* cubic KAlO<sub>2</sub>: CHGNet 0.3.0 (machine-learned potential) cell volume per atom 16.4 Å³ per atom; vs expt.: KAlO2 (Pbca): volume = 14.35 Å³/atom (300 K, diffraction)
* trigonal Al1 Cu1 Te2 [P3m1, No. 156], biaxially strained by -2% in the (0001) plane: DFT-PBEsol cell volume per atom 26.3 Å³ per atom
* Pd [Fm-3m]: DFT-PBEsol cell volume per atom 14.5 Å³ per atom; vs expt.: volume = 14.75 Å³/atom (diffraction)
* CdZnSnO4 [Pmc21], at 4 GPa: DFT-PBE cell volume per atom 12.1 Å³ per atom
* cubic O4 Si1 Zr1 [F-43m, No. 216]: PET-MAD-S 1.6 (machine-learned potential) cell volume per atom 23.2 Å³ per atom; vs expt.: O4 Si1 Zr1 (I41/amd): volume = 10.93 Å³/atom (diffraction)
* hexagonal Cr4 Ni1 Zr9 [P6<sub>3</sub>/mmc, No. 194]: DFT-PBE cell volume per atom 18.8 Å³ per atom
* hexagonal Cu1 S1 [P6<sub>3</sub>mc, No. 186]: DFT (LDA) cell volume per atom 16.4 Å³ per atom; vs expt.: Cu1 S1 (P63/mmc): volume = 17.01 Å³/atom (diffraction)
* GdFe4Ge2 [Pnnm]: PBE+U cell volume per atom 15.1 Å³ per atom